At the PET-OMat-S (machine-learned potential) level, MgSnO3 [R32] (at 5 GPa) shows a mean atomic volume of 11.3 Å3/atom. At the DFT-PBE level, W2CrO9 [No. 65] shows a mean atomic volume of 14.6 Å3/atom. When Bi (R-3m) is measured, the volume is 34.99 Å³/atom (4 K, diffraction). According to DFT-PBE, rhombohedral bismuth has a mean atomic volume of 36.9 Å3/atom. According to MEAM (force field), FeSi-type PtAl (at 8 GPa) has a mean atomic volume of 14.0 Å3/atom. According to DFT-PBEsol, Rh2CdSn [Fm-3m] has a mean atomic volume of 16.1 Å3/atom. As measured, Ni3Sb (Pmmn) has a volume of 13.02 Å³/atom (diffraction). At the DFT-PBE level, Ni3Sb [Pm-3m] shows a mean atomic volume of 13.0 Å3/atom. At the SCAN level, Ca6SnSiN2 [Fm-3m] shows a mean atomic volume of 22.6 Å3/atom. At the DFT (LDA) level, GeSSe [C2] shows a mean atomic volume of 23.6 Å3/atom.